First-principles data

When K3SbO4 (P-43n) (-1.5% biaxial strain in the (001) plane) is calculated with SCAN, the calculated band gap is 3.23 eV.
When TeO2 (Ima2) is calculated with rev-vdW-DF2, the calculated smallest direct gap is 2.621 eV. When TeO2 (alpha-TeO2 (paratellurite), P41212) is measured, the smallest direct gap is 3.79 eV (powder, diffuse reflectance spectroscopy).
When hexagonal KZrCl3 (P63/mmc) is calculated with TM (remark: doubtful), the density of states within about 0.2 eV of the Fermi level is 0.415 states/eV per atom.
When trigonal Pb3Y2MoO9 (P-3m1) is calculated with HSE06 hybrid DFT, the calculated smallest direct gap is 3.461 eV.
We ran GFN1-xTB (tight binding) on InAl5P2As4 (P3m1) and found that its volume is 22.3 Å³/atom.
When cubic UPdPt4 (F-43m) is calculated with DFT (PBEsol), the density of states within about 0.2 eV of the Fermi level is 0.937 states/eV per atom.
We ran DFT (PBEsol) on cubic W3Ir (Pm-3n) and found that its calculated band gap is 0.00 eV. When W3Ir (phase not stated) is measured, the band gap is 0 eV (a metal, no gap).
We ran DFT (PBEsol) on cubic PbZrS3 (Pm-3m) (remark: doubtful) and found that its hole mass (harmonic mean over directions) is 0.756 m_e.
When monoclinic C3H9ClSi (P21/m) (P = 1.5 GPa) is calculated with DD-RSH-CAM, the calculated band gap is 9.82 eV.
When monoclinic MgSn2HgSe4 (P2/m) is calculated with rMS-RPBEl, the density of states within about 0.4 eV of the Fermi level is 0.217 states/eV per atom.
We ran PET-OMat-S (machine-learned potential) on cubic ScCoCuSn (F-43m) and found that its lowest optical phonon at the zone centre (negative if imaginary) is 108.3 cm⁻¹.
We ran HSE06+D3 on tetragonal CO2 (P42/mnm) (remark: without LO-TO splitting) and found that its top optical phonon is 2431 cm-1. Experiment gives CO2 (alpha-CO2 (cubic), Pa-3) a highest zone-centre phonon of 2344 cm⁻¹ (film, 65 K, infrared transmission spectroscopy).
When tetragonal MgGa2Te4 (P-42m) is calculated with HSE06 hybrid DFT, the calculated smallest direct gap is 1.448 eV and the median energy of the optical transitions is 5.026 eV.
We ran BEEF-vdW on monoclinic LiScNbCoCu2Al3 (Pm) and found that its energy of formation is -0.24 eV/atom.
We ran DFT (PBEsol) on orthorhombic Y2CoRu2 (Immm) and found that its density of states within about 0.2 eV of the Fermi level is 0.781 states/eV per atom, its spin polarisation near the Fermi level is -20.51 %, its shear modulus (Hill average) is 39.55 GPa, its Young's modulus (Hill average) is 107.7 GPa, its largest spin moment on one atom is 1.030 μB and its Poisson's ratio (Hill average) is 0.361.
When monoclinic ZnSi2O5 (C2/c) is calculated with r2SCAN meta-GGA, the density is 4.241 g/cm³, the mean distance to the nearest neighbour is 1.694 Å, the lattice constant a is 6.828 Å, the lattice constant b is 7.823 Å, the lattice constant c is 6.707 Å and the β of the conventional cell is 118.2 °.
We ran r2SCAN meta-GGA on rutile TiO2 (P42/mnm) and found that its volume is 10.4 Å³/atom. When it is measured, the volume is 10.39 Å³/atom (300 K, diffraction).
When orthorhombic Nb5Mo (Cmmm) is calculated with DFT (PBEsol), the density of states within about 0.2 eV of the Fermi level is 1.235 states/eV per atom.
When monoclinic Pb2Ag2Bi2Se3S3 (Pm) is calculated with r2SCAN meta-GGA, the hole mass (harmonic mean over directions) is 0.395 m_e.
When ZrTe2 (R-3m) is calculated with r2SCAN+D3(BJ), the bulk modulus is 25 GPa.
We ran r2SCAN meta-GGA on CuInSe2 (R-3m) (-1.5% biaxial strain in the (0001) plane) and found that its volume is 19.9 Å³/atom. Experimentally, unstrained CuInSe2 (I-42d) has a volume of 24.26 Å³/atom (diffraction).
When half-Heusler TiPtGe (F-43m) (+1.2% equibiaxial strain in (110)) is calculated with HSE06 hybrid DFT, the volume is 17.6 Å³/atom.
When orthorhombic Ti2Sb2TeSe (Imm2) is calculated with r2SCAN meta-GGA, the longest distance from Te to its first shell of neighbours is 2.983 Å.
When B1 CdSe (+3.6% shear deformation between [110] and [001]) is calculated with PET-MAD-S 1.6 (machine-learned potential), the energy relative to the unstrained cell is 2.682 meV/atom and the shear stress is 1.044 GPa.
We ran HSE06 hybrid DFT on α-PbO (P4/nmm) (-1% uniaxial strain along [100]) and found that its calculated band gap is 1.88 eV. As measured, unstrained PbO (litharge (α, tetragonal), P4/nmm) has a band gap of 1.9 eV.
We ran PET-MAD-S 1.6 (machine-learned potential) on orthorhombic Li2HgGeS2Se2 (Fmm2) and found that its bulk modulus is 39 GPa.
When tetragonal Mn2AlAu (P4/mmm) is calculated with DFT-LDA, the energy of formation is 0.01 eV/atom.
When tetragonal Au2Ag2Ga (P4/mbm) is calculated with SevenNet-l3i5 (machine-learned potential), the energy of formation is -0.05 eV/atom.
When tetragonal V2NbCu3 (P4/mmm) is calculated with HSEsol, the bulk modulus is 184 GPa.
When monoclinic Mn3Fe2IrSi6 (C2/m) is calculated with DFT (PBEsol), the volume is 10.9 Å³/atom.
We ran vdW-DF3-opt2 on SrAsF (Cmcm) and found that its volume is 20.7 Å³/atom.
We ran DFT (PBEsol) on tetragonal Ag5Cu3 (I4mm) (-1% uniaxial deformation along [100]) and found that its density of states within about 0.2 eV of the Fermi level is 0.253 states/eV per atom, its energy relative to the unstrained cell is 0.307 meV/atom and its uniaxial stress, positive in tension is -0.790 GPa.